Simulation summary

DFT-PBE gives Fe2RhCo in Cmcm a computed energy band gap of 0.00 eV. MACE-MPA-0 (machine-learned potential) predicts that TaWSi$_{4}$ in C2/m, no. 12 has a formation energy from the elements of -0.38 eV/atom. DFT-PBEsol predicts that ZrCuSiAs(100) in P4/nmm, no. 129 (film thickness 3.6 Å) has a mean nearest-neighbour distance of 2.452 Å, a film thickness t from the outermost nuclear positions of 2.925 Å and a minimum atomic pair distance r$_{min}$ of 2.359 Å. DFT-PBE predicts that CaCdPb(10$\bar{1}$0) in P$\bar{6}$2m, no. 189 (film thickness 20.0 Å) has a DOS within ~0.2 eV of E$_{F}$ of 0.295 states/eV per atom. DFT-PBEsol predicts that Ni$_{2}$InSb(100) in Pmn2$_{1}$, no. 31 (film thickness 7.6 Å) has a work function of 4.54 eV. As measured, the (10-10) surface of ZnO (P63mc) has an electron affinity of 4.6 eV ((10-10) face). DFT-PBEsol predicts that ZnO(10$\bar{1}$0) (film thickness 5.6 Å) has a conduction band minimum below the vacuum level of 4.60 eV. DFT-PBEsol gives LuCuNI(11$\bar{2}$0) in P3m1, no. 156 (film thickness 7.4 Å) a computed direct band gap of 1.621 eV. DFT-HSE06 predicts that a 2D sheet of ordered SnS$_{0.25}$Se$_{1.75}$ in Pm, no. 6 (2-layer slab) has a computed direct band gap of 1.423 eV. DFT-PBE gives FeCo$_{7}$ in P$\bar{6}$m2, no. 187 a net magnetization of 1.67 μB per atom. DFT-PBE predicts that TaTe$_{4}$ in P4/mcc, no. 124 has a formation energy from the elements of -0.28 eV/atom. As measured, CdS (α, wurtzite, P63mc) has a formation enthalpy of -34.5 kcal/mol (298 K). DFT-PBE gives rock-salt CdS in Fm-3m (remark: doubtful: it includes the strain energy of another functional's geometry) a formation energy from the elements of -0.49 eV/atom. In experiments on SiO2 (phase not stated), the mean surface energy is 0.2577 J/m² (powder, filler surface in air, sum of dispersion and polar components, gravimetric wetting measurement). SevenNet-0 (machine-learned potential) predicts that a (110)-oriented surface of stishovite (SiO$_{2}$) in P4$_{2}$/mnm, no. 136 (film thickness 12.0 Å) has a surface energy of 1.12 J/m2. r²SCAN+D3(BJ) predicts that InSbSTe$_{2}$ in R3m, no. 160 (remark: doubtful: the gap is so narrow that the bands may be crossed or inverted) has a computed direct band gap of 0.462 eV. DFT-r2SCAN gives Cd4Mg2S3Se3 in P-3m1 an a-axis length of 3.879 Å and a c lattice constant of 19.13 Å. DFT-PBE predicts that an As$_{S}$ center (site 7 of 7) in ordered W$_{0.5}$Mo$_{0.5}$S$_{1.75}$Te$_{0.25}$ in P1, no. 1 (1 out of 14) (remark: doubtful) has a computed maximum bandgap in the neighbourhood of the Fermi energy of 0.742 eV. SCAN gives monoclinic GaAlO$_{3}$(100) in C2/m, no. 12 (film thickness 11.5 Å) (remark: doubtful: it includes the strain energy of another functional's geometry) a surface energy of 0.83 J/m2. Measurements on Te (P3121) find a volume of 33.77 Å³/atom (diffraction). DFT (LDA) gives trigonal Te a V/N of 31.4 Å³/atom. r²SCAN+D3(BJ) gives a 2D sheet of MoSe$_{2}$ in P2$_{1}$/m, no. 11 (3-layer slab) a cleaving energy of 0.43 J/m2. MACE-MPA-0 (machine-learned potential) predicts that a Zr$_{Ti}$ center (site 3 of 3) in ordered Hf$_{0.25}$Ti$_{0.75}$Si$_{0.75}$Ge$_{0.25}$ in Pm, no. 6 (1 out of 12) has an energy of substitution of -0.38 eV. PET-MAD-S 1.6 (machine-learned potential) gives a 2D sheet of ordered PbSnSe$_{0.5}$S$_{1.5}$ (remark: doubtful: the cell and its end members may not have kept one structure) an E$_{mix}$ (reference: PbSnS$_{2}$ and PbSnSe$_{2}$ sheets of the same type) of 15.82 meV atom⁻¹. EAM (force field) predicts that Ag$_{3}$Pd in Pm$\bar{3}$m, no. 221 has a θ$_{D}$ from the mean sound velocity of 241.7 K. PBE+D3(BJ) predicts that a 2D sheet of CdI2-type MgBr$_{2}$ (layer number N = 1) has a mean nearest-neighbour distance of 2.677 Å, a distance between the outermost atomic planes of 3.035 Å and an a-axis length of 3.820 Å. MACE-MPA-0 (machine-learned potential) gives C1b MnCoSb(110) (film thickness 8.2 Å) a surface energy of 1.13 J/m2. revPBE predicts that Y$_{2}$AlSi$_{2}$(100) in Immm, no. 71 (film thickness 12.2 Å) (remark: doubtful: it includes the strain energy of another functional's geometry) has a surface energy of 1.30 J/m2. DFT-r2SCAN gives a Ti$_{Hf}$ center in HfRh$_{3}$ in Pm$\bar{3}$m, no. 221 (1 out of 8) a DOS within ~0.4 eV of E$_{F}$ of 0.800 states/eV per atom. DFT-PBEsol predicts that IrPtCu$_{2}$Al$_{8}$ in P422, no. 89 has a DOS within ~0.4 eV of E$_{F}$ of 0.392 states/eV per atom. MACE-MPA-0 (machine-learned potential) predicts that a V$_{Zn}$ (q = 0) center (site 2 of 3) in Zn$_{3}$InAlO$_{6}$ in R3m, no. 160 (33 atoms per supercell, pure elements as reference) has a formation energy E$_{f}$ of 5.22 eV. DFT-PBE predicts that an O$_{i}$ (q = 0) center in TaC in I4/mmm, no. 139 (-1.6% biaxial (001) strain, 32-atom supercell, C-rich conditions) has a formation energy E$_{f}$ of 2.77 eV. PW91 predicts that Co$_{2}$RuAl$_{3}$ in P$\bar{3}$m1, no. 164 has a DOS within ~0.4 eV of E$_{F}$ of 0.344 states/eV per atom. PET-OMat-S (machine-learned potential) gives LiLaVO$_{4}$(100) in P4/nmm, no. 129 (film thickness 5.7 Å) a surface energy of 0.85 J/m2. When Rb2LiFeF6 (R-3m) is measured, the volume is 14.37 Å³/atom (diffraction). MACE-MPA-0+D3(BJ) (machine-learned potential) predicts that Rb$_{2}$LiFeF$_{6}$ in P$\bar{3}$m1, no. 164 has a V/N of 16.4 Å³/atom. DFT-PBE predicts that PdPtGeSi in Pmn2$_{1}$, no. 31 (remark: doubtful: it includes the strain energy of another functional's geometry) has a formation energy from the elements of -0.53 eV/atom.